Simulation summary

We ran r2SCAN meta-GGA on AgScInAl in Pmmm (+1.5% [010] uniaxial strain, lateral dimensions fixed) and found that its density of states within about 0.2 eV of the Fermi level is 0.501 states/eV per atom, its mean Fermi velocity is 6.460 10⁵ m/s, its energy relative to the unstrained cell is 1.798 meV/atom and its uniaxial stress, positive in tension is 2.048 GPa.
When AuZnGa2 in Cmcm (keeping the CuZnGa2 lattice) is calculated with r2SCAN meta-GGA, the density of states within about 0.2 eV of the Fermi level is 0.213 states/eV per atom.
We ran LDA (VWN) on TiTaFeCo in F-43m ((001) biaxial strain, ε = -1%) and found that its density of states within about 0.2 eV of the Fermi level is 1.207 states/eV per atom, its mean Fermi velocity is 2.737 10⁵ m/s, its spin polarisation near the Fermi level is 4.88 % and its largest spin moment on one atom is 0.648 μB.
When BaYCu2Pb2 in P-3m1 is calculated with AM05, the density of states within about 0.2 eV of the Fermi level is 0.470 states/eV per atom.
When RhCo3Al4 in P4/mmm is calculated with BLYP, the density of states within about 0.2 eV of the Fermi level is 0.499 states/eV per atom.
When CoIn6 in P4/mmm (-1% [100] uniaxial strain) is calculated with r2SCAN meta-GGA, the density of states within about 0.2 eV of the Fermi level is 0.623 states/eV per atom, the energy relative to the unstrained cell is 0.639 meV/atom and the uniaxial stress, positive in tension is -0.729 GPa.
When Pt2NiRu3 in R3m is calculated with DFT (PBEsol), the density of states within about 0.2 eV of the Fermi level is 1.196 states/eV per atom.
We ran DFT (PBEsol) on fct CoPt (biaxially strained by -2.25% in the (001) plane, cell otherwise fixed) and found that its density of states within about 0.2 eV of the Fermi level is 0.999 states/eV per atom, its mean Fermi velocity is 4.174 10⁵ m/s, its spin polarisation near the Fermi level is -57.09 %, its largest spin moment on one atom is 1.785 μB and its mean in-plane stress, positive in tension is -15.67 GPa. Measurements on CoPt (P4/mmm) find an ordered moment of 1.7 μB (for Co, on a powder).
When Rh6Pt in C2/m (+1.6% uniaxial strain along [010], other dimensions held) is calculated with r2SCAN meta-GGA, the density of states within about 0.2 eV of the Fermi level is 1.387 states/eV per atom, the energy relative to the unstrained cell is 4.760 meV/atom and the uniaxial stress, positive in tension is 6.589 GPa.
When ScIr2Ga in Fm-3m is calculated with mBEEF, the density of states within about 0.2 eV of the Fermi level is 0.094 states/eV per atom.
We ran DFT (PBEsol) on Y2Hg2In in P4/mbm and found that its density of states within about 0.2 eV of the Fermi level is 0.639 states/eV per atom.
When Sr2FeZnO6 in Fm-3m is calculated with TM, the density of states within about 0.2 eV of the Fermi level is 0.456 states/eV per atom, the spin polarisation near the Fermi level is -79.33 % and the largest spin moment on one atom is 2.318 μB.
We ran DFT-LDA on LaOs2Hg2C in P4/mmm and found that its density of states within about 0.2 eV of the Fermi level is 0.655 states/eV per atom, its shear modulus (Hill average) is 87.71 GPa, its Young's modulus (Hill average) is 227.5 GPa, its elastic constant C11 is 384.6 GPa, its elastic constant C12 is 117.9 GPa and its elastic constant C13 is 124.1 GPa.
We ran DFT (PBEsol) on Cr3Re4 in I4/mmm (shear strain of +2.25% between the [100] and [001] directions) and found that its density of states within about 0.2 eV of the Fermi level is 1.097 states/eV per atom, its energy relative to the unstrained cell is 2.995 meV/atom and its shear stress is 3.278 GPa.
We ran r2SCAN meta-GGA on NbCrIr6 in P4/mmm and found that its density of states within about 0.2 eV of the Fermi level is 0.631 states/eV per atom, its spin polarisation near the Fermi level is 35.66 % and its largest spin moment on one atom is 2.564 μB.
When Pd3Au2Ga2 in C2/m (-3% uniaxial strain along [001], other dimensions held) is calculated with DFT (PBEsol), the density of states within about 0.2 eV of the Fermi level is 0.322 states/eV per atom, the energy relative to the unstrained cell is 8.908 meV/atom and the uniaxial stress, positive in tension is -6.398 GPa.
We ran DFT (PBEsol) on Ba2NbMoO6 in Fm-3m (remark: not the ground state) and found that its density of states within about 0.2 eV of the Fermi level is 0.376 states/eV per atom, its spin polarisation near the Fermi level is 14.36 % and its largest spin moment on one atom is 0.178 μB.
When YCo2B2 in Fddd is calculated with r2SCAN meta-GGA, the density of states within about 0.2 eV of the Fermi level is 0.419 states/eV per atom.
When Pd3Ga2 in P-3m1 is calculated with DFT (PBEsol), the density of states within about 0.2 eV of the Fermi level is 0.496 states/eV per atom.
We ran rev-vdW-DF2 on TaCr5 in Cmmm and found that its density of states within about 0.2 eV of the Fermi level is 0.630 states/eV per atom.
We ran r2SCAN+SOC on Mg3Pd4Ga2 in P-3m1 (biaxially strained by +2.4% in the (0001) plane, cell otherwise fixed) (remark: doubtful) and found that its density of states within about 0.2 eV of the Fermi level is 0.351 states/eV per atom and its energy relative to the unstrained cell is 14.71 meV/atom.
We ran optB86b-vdW on CaTiN2 in I41/amd and found that its density of states within about 0.2 eV of the Fermi level is 0.051 states/eV per atom.
When Ti2IrRh5 in I4/mmm is calculated with BEEF-vdW, the density of states within about 0.2 eV of the Fermi level is 0.966 states/eV per atom.
We ran HSE06 hybrid DFT on NbMoAl6 in P4/mmm (-4.5% [001] uniaxial strain, lateral dimensions fixed) and found that its density of states within about 0.2 eV of the Fermi level is 0.301 states/eV per atom, its energy relative to the unstrained cell is 31.16 meV/atom and its uniaxial stress, positive in tension is -14.74 GPa.